DFT results

We ran DFT-r2SCAN on CsNbO₃ [No. 12] and found that its highest Γ-point phonon frequency without LO–TO splitting is 833 cm⁻¹, its frequency of the most intense Raman mode in the 120–400 cm⁻¹ range is 242 cm⁻¹, its Raman efficiency of the most intense line between 120 and 400 cm⁻¹ is 138.8 10⁻⁹ per cm and steradian, its total Raman scattering efficiency in the 120–400 cm⁻¹ range (excluding LO modes) is 498.4 10⁻⁹ per cm and steradian and its Raman area ratio A_peak/A_total (strongest peak within 120–400 cm⁻¹ over full spectrum) is 12 %.
When LaLuBiO₂ [No. 12] is calculated with r2SCAN+rVV10, from the Fermi surface, the average Drude plasma frequency is 3.29 eV.
When Ga3Si5P2 [Pmm2] is calculated with PBEsol, Reuss's bound at 300 K, the BR (300 K, PBEsol) is 80.9 GPa.
When umangite (Cu₃Se₂) is calculated with r2SCAN+rVV10, the atomic volume is 17.1 Å³ per atom. As measured, Cu3Se2 (P-421m) has a volume of 17.54 Å³/atom (diffraction).
When NaTlSe [No. 216] is calculated with DFT-r2SCAN, the static εr is 83.1.
When In₃TaSe₂ [No. 187] (wavelength: 633, thickness: 10) is calculated with PBEsol, from the optical spectrum, the plasma frequency of the conduction electrons is 5.25 eV.
We ran DFT-r2SCAN on ScTcSi [No. 189] and found that its magnetic moment per atom is 0.00 μB per atom.
We ran r2SCAN+rVV10 on Zr₂Bi [No. 139] and found that its flat-surface absorptance averaged over the solar spectrum is 46 %, its plasmonic quality factor −ε1/ε2 at 532 nm is 0.00, its 532 nm reflectivity is 45 % and its T_vis (daylight, 10 nm thick film) is 32 %.
When BeGeO₃ [No. 12] is calculated with DFT-r2SCAN, the formation energy per atom is -2.23 eV/atom.
We ran DFT-r2SCAN on LiGaH4 [I41/a] and found that its formation energy per atom is -0.12 eV/atom.
We ran r2SCAN+rVV10 on Ca(N₃)₂ [No. 70] and found that its min. optical phonon freq. is 53 cm⁻¹, its wavenumber of the highest vibrational mode at the Brillouin zone center with TO–LO splitting is 2258 cm⁻¹, its combined spectral width of the hyperbolic regions is 183 cm⁻¹ and its lowest polar transverse optical phonon frequency ωTO is 190 cm⁻¹.
We ran the Bethe-Salpeter equation (on r2SCAN's bands) on K₂Ti₄O₉ [No. 12] and found that its E(S1) − E(T1) is 55.8 meV, its Eb^BSE (lowest singlet exciton) is 1.104 eV, its energy of the first bright exciton relative to the lowest singlet exciton is 270 meV and its energy spacing from the lowest singlet exciton (S1) to the first nondark one is 0.000 meV.
When Li₃Cu₃V₂Se₈ [No. 160] is calculated with DFT-r2SCAN, the atomic volume is 24.5 Å³ per atom.
We ran r2SCAN+rVV10 on LiSr(CO₃)F [No. 174] and found that its formation energy per atom is -2.65 eV/atom.
We ran the Bethe-Salpeter equation (on r2SCAN's bands, from G0W0's gap) on Na2TiO3 [P21/c] (gap: G0W0) and found that its computed first bright exciton energy (based on the G0W0 gap) is 4.43 eV.
We ran DFT-HSE06 on ZrICl [No. 187] and found that its computed band gap is 0.78 eV.